AlPN2 (C2/m); MACE-MPA-0 (machine-learned potential) (remark: doubtful: it includes the strain energy of another functional's geometry); formation energy -0.48 eV per atom
In3GaP4 (P-43m); PBEsol; volume 24.0 Å³ per atom
HfTe5 (Cmcm), free-standing 2D crystal, 1-layer slab; PBE+D3(BJ); calculated band gap 0.00 eV [experiment: bulk HfTe5 (Cmcm): band gap = 0.01 eV (single crystal, 15 K, ARPES)]
wurtzite AlP (11-20) (P63mc), 9.6 Å slab; LDA; ionization potential 5.95 eV
BiSbTe2Se (R3m); PBE+D3(BJ) (remark: doubtful: the gap is so narrow that the bands may be inverted); mean electron effective mass 0.12 electron masses
IrPd2NiGe2 (P-4m2), (001) surface, 12.7 Å film; optB88-vdW; density of states within about 0.2 eV of the Fermi level 0.460 states/eV per atom
Ga3Al2As5 (Cm), Fe on the Ga site (site 1 of 3), 1 out of 9; SCAN; calculated gap between filled and empty levels 0.158 eV
Nb (Im-3m), (001) surface, 9.8 Å film; PBEsol; mean distance to the nearest neighbour 2.759 Å; distance between the film's outermost nuclei 7.848 Å; shortest distance between two atoms 2.733 Å
ZnZr2 (I4/mmm), (101) surface, 6.3 Å film; PBE; work function 3.48 eV
InGaSe2, Pb on the In site in a sheet, 1 out of 8; r2SCAN; net spin moment of the cell 1 μB; largest spin moment on one atom 0.146 μB
Hg2AsI (R3m), (11-20) surface, 4.5 Å film; PET-OMAD-S (machine-learned potential); surface energy 0.07 J/m²
InAlPAs (010) (Pm), 10.2 Å slab; PBE0@PBE; ionization potential 5.97 eV